compound, symmetry, case, method, result, observed
Al3Mo, "P6_3/mmc, no. 194", -, PBEsol, lowest optical phonon at the zone centre (negative if imaginary) -165.2 cm⁻¹, -
MoLa6O12, "R-3, no. 148", pressurized to 6 GPa, PBEsol, lowest optical phonon at the zone centre (negative if imaginary) 88.84 cm⁻¹; mean electronic relative permittivity 5.135; long-wavelength refractive index (mean over directions) 2.266; birefringence (extraordinary less ordinary index) -0.081, -
YAlO3, Pnma, at 6 GPa, r2SCAN, lowest optical phonon at the zone centre (negative if imaginary) 136.2 cm⁻¹; mean electronic relative permittivity 3.850; long-wavelength refractive index (mean over directions) 1.962, "YAlO3 (Pnma) at ambient pressure: refractive index = 1.95; YAlO3 (orthorhombic distorted perovskite (Pbnm), Pnma) at ambient pressure: electronic permittivity = 3.625 (single crystal, along b, 300 K, spectroscopic ellipsometry)"
CO2 (carbon dioxide), "P4_2/mnm, no. 136", pressurized to 2 GPa, LDA, lowest optical phonon at the zone centre (negative if imaginary) 146.5 cm⁻¹, -
27R-silicon carbide, "R3m, no. 160", "under uniaxial strain of +3% in the [1-100] direction, other dimensions fixed", r2SCAN, lowest optical phonon at the zone centre (negative if imaginary) 101.8 cm⁻¹, -
tetragonal yttrium dicarbide, -, -, r2SCAN, lowest optical phonon at the zone centre (negative if imaginary) 328.2 cm⁻¹, -
Bi2AuGa, "R3m, no. 160", pressurized to 3 GPa, r2SCAN, lowest optical phonon at the zone centre (negative if imaginary) 20.78 cm⁻¹, -
PtSi2, "Pnnm, no. 58", -, HSE06, lowest optical phonon at the zone centre (negative if imaginary) 86.21 cm⁻¹, -